First-principles data

At the PBEsol level, Ga (R-3m) shows a lowest optical phonon frequency at Γ (imaginary shown as negative) of 21.66 cm⁻¹.
According to OFR2, AlB2-type HfB₂ (P6/mmm) has a volume per atom of 9.8 Å3/atom. In the lab, it shows a volume of 9.90 Å³/atom (diffraction).
At the r²SCAN level, layered hexagonal MgMoN₂ (+1.6% uniaxial strain parallel to [11-20]) shows a lowest optical phonon frequency at Γ (imaginary shown as negative) of 121.6 cm⁻¹, a mean phonon thermal conductivity κph at a temperature of 300 K of 49.59 W/(m·K), a lattice thermal conductivity perpendicular to the c axis at 300 K of 60.44 W/(m·K), a c-axis κ_lat at 300 K of 27.90 W/(m·K) and a mean phonon thermal conductivity κph at 300 K, excluding phonon-isotope scattering of 59.60 W/(m·K).
At the r²SCAN level, Sr₂Mg₃O₅ (Immm) shows a lowest optical phonon frequency at Γ (imaginary shown as negative) of -89.70 cm⁻¹.
At the PBEsol level, ZrHfC2 (R3m) shows a theoretical Eg (direct) of 0.349 eV.
According to HSE06, YAu (Cmcm) has a D(E) averaged from about 0.2 eV below to about 0.2 eV above EF of 0.615 states/eV per atom and a mean Fermi velocity ⟨vF⟩ of 4.321 10⁵ m/s.
At the PBEsol level, CsRbLi₃Br₅ (Cm) shows a hole effective mass (harmonic mean over directions) of 1.175 m_e, an isotropic shear modulus μ (Hill approximation) of 8.20 GPa, an E_Hill of 21.02 GPa, a VRH Poisson's ratio of 0.281 and a longitudinal wave velocity of the polycrystalline aggregate of 2.720 km s⁻¹.
According to r2SCAN+rVV10, SnCl₂ (C2/m) has a min. Cl–1NN distance of 2.630 angstrom and a longest Cl–X distance (X = first-shell neighbor) of 2.909 angstrom.